Simulation summary

Task: estimate the LDA result for α-MnS (space group Fm-3m).
Answer: volume 14.2 Å³/atom
Measurements on it find a volume of 17.82 Å³/atom (diffraction).

Task: estimate the PET-OMAD-S (machine-learned potential) result for Ba3Mg3CuAu2 (space group P-62m).
Answer: volume 28.0 Å³/atom

Task: estimate the rev-vdW-DF2 result for PtSnTe$_{3}$S (space group P1).
Answer: volume 27.0 Å³/atom

Q: What does r2SCAN+D3(BJ) give for dititanium nitride (space group P$\bar{3}$1m)?
A: The volume is 12.0 Å³/atom.
In experiments on Ti2N (I41/amd), the volume is 12.58 Å³/atom (diffraction).

Task: estimate the PET-OMAD-S (machine-learned potential) result for ZnSiAsP (space group I212121).
Answer: volume 20.0 Å³/atom

Task: estimate the GGA-PBEsol result for Mg2LaPd2 (space group I4/mmm).
Answer: volume 20.9 Å³/atom

Q: What does r²SCAN give for Ru$_{2}$CoNb$_{3}$Si$_{3}$ (space group Amm2)?
A: The volume is 14.2 Å³/atom.

Q: What does MACE-MPA-0 (machine-learned potential) give for InLaTl$_{2}$O$_{4}$ (space group P2/m)?
A: The volume is 18.0 Å³/atom.

Task: estimate the optPBE-vdW result for ordered ZnSiP$_{1.5}$Sb$_{0.5}$ (space group C2).
Answer: volume 21.6 Å³/atom

Q: What does GGA-PBEsol give for ThSrCl$_{6}$ (space group R$\bar{3}$)?
A: The volume is 31.9 Å³/atom.

Q: What does HSE give for ordered InTa$_{0.5}$Nb$_{0.5}$O$_{4}$ (space group P2)?
A: The volume is 12.1 Å³/atom.

Task: estimate the GGA-PBEsol result for MnRh6Al5 (space group Cmmm).
Answer: volume 13.2 Å³/atom

Task: estimate the PET-OMat-S+D3(BJ) (machine-learned potential) result for ordered HfS$_{0.5}$Se$_{1.5}$ (space group P2/m).
Answer: volume 23.7 Å³/atom

Q: What does GGA-PBEsol give for Al$_{2}$InPAs$_{2}$ (space group C2/m)?
A: The volume is 18.8 Å³/atom.

Task: estimate the GGA-PBEsol result for Ga$_{2}$Ag$_{5}$Ba (space group Immm).
Answer: volume 20.5 Å³/atom

Task: estimate the GGA-PBEsol result for Cs3IrH6 (space group Fm-3m).
Answer: volume 18.0 Å³/atom